Computed values

With vdW-DF, we obtain for trigonal PtOS (P3m1, #156) (remark: without LO-TO splitting) a highest zone-center phonon frequency of 424 cm-1.

Calculations on wurtzite gallium monophosphide (-1% axial strain in the [11-20] direction) with PBEsol (remark: without LO-TO splitting) yield a highest zone-center phonon frequency of 368 cm-1. As measured, unstrained GaP (F-43m) has a highest zone-centre phonon of 364.2 cm⁻¹ (far-infrared ellipsometry).

Calculations on SnSiGe2 (P-4m2) (-3% uniaxial strain along [100]) with PBE (remark: without LO-TO splitting) yield a highest zone-center phonon frequency of 366 cm-1.

Calculations on orthorhombic TiPtSi (Pnma, #62) ((010) in-plane biaxial strain of +2%) with PBEsol (remark: without LO-TO splitting) yield a highest zone-center phonon frequency of 433 cm-1.

Calculations on trigonal Ga2AlAs3 (P3m1, #156) with PET-OMAD-S+D3(BJ) (machine-learned potential) (remark: without LO-TO splitting) yield a highest zone-center phonon frequency of 370 cm-1.

With PET-MAD-S 1.6 (machine-learned potential), we obtain for monoclinic ordered Sc0.8In0.2N (C2/m, #12) (remark: without LO-TO splitting) a highest zone-center phonon frequency of 599 cm-1.

With spline MEAM (force field), we obtain for R8 Si (R-3) (remark: doubtful: this method may have relaxed the cell to another structure than the given one; without LO-TO splitting) a highest zone-center phonon frequency of 584 cm-1. In experiments on Si (Fd-3m), the highest zone-centre phonon is 520.9 cm⁻¹ (Raman).

Calculations on CaCdSn2 (Amm2) with PET-MAD-S 1.6 (machine-learned potential) (remark: without LO-TO splitting) yield a highest zone-center phonon frequency of 196 cm-1.

With GFN1-xTB (tight binding), we obtain for Ge3Si5 (Amm2) (-1.6% uniaxial strain along [010]) (remark: without LO-TO splitting) a highest zone-center phonon frequency of 437 cm-1.

With PBEsol, we obtain for HfZrO4 (Cmmm) (-3% biaxial strain in the (001) plane) (remark: without LO-TO splitting) a highest zone-center phonon frequency of 838 cm-1.

Calculations on B2 NiAl (Pm-3m) with EAM (force field) (remark: without LO-TO splitting) yield a highest zone-center phonon frequency of 323 cm-1.

Calculations on orthorhombic K2LiSb (Cmcm, #63) with PET-OMAD-S (machine-learned potential) (remark: without LO-TO splitting) yield a highest zone-center phonon frequency of 444 cm-1.

Calculations on CaCl2-type CaBr2 (Pnnm) (+2.4% biaxial strain in the (100) plane, other dimensions held) with MACE-MPA-0 (machine-learned potential) (remark: without LO-TO splitting) yield a highest zone-center phonon frequency of 185 cm-1.

Calculations on graphite (carbon) (P63/mmc, #194) with optB88-vdW (remark: without LO-TO splitting) yield a highest zone-center phonon frequency of 1584 cm-1. As measured, it has a highest zone-centre phonon of 1588 cm⁻¹ (graphite, E1u infrared-active mode, infrared spectroscopy).

With PBEsol, we obtain for cubic Ca2TiSnO6 (Fm-3m, #225) (remark: without LO-TO splitting) a highest zone-center phonon frequency of 870 cm-1.

Calculations on SnSi7 (P-43m) (+0.5% biaxial strain in the (001) plane) with LDA (remark: without LO-TO splitting) yield a highest zone-center phonon frequency of 483 cm-1.